Simulation summary

[r2SCAN meta-GGA] TiNi4IrAl2 (I4/mmm): heat of formation = -0.60 eV atom⁻¹
[r2SCAN meta-GGA] orthorhombic CoNi (Pmma): heat of formation = -0.02 eV atom⁻¹
[r²SCAN+rVV10] β-trisilicon tetranitride: heat of formation = -1.34 eV atom⁻¹ [measured: formation enthalpy = -828 kJ/mol (powder, 298.15 K, fluorine combustion calorimetry)]
[DFT (PBEsol)] Sc2Hf4Ta3 (P63/mcm): heat of formation = 0.11 eV atom⁻¹
[r2SCAN meta-GGA] rhombohedral Mn2Fe3Si (R-3m): heat of formation = -0.14 eV atom⁻¹
[r2SCAN meta-GGA] hexagonal Ta7C3 (P63): heat of formation = -0.53 eV atom⁻¹
[r2SCAN meta-GGA] orthorhombic Mg3Zn2In5N5S5 (Pmc21): heat of formation = -0.70 eV atom⁻¹
[r2SCAN meta-GGA] Ta4Ni3Si2 (P-62m): heat of formation = -0.33 eV atom⁻¹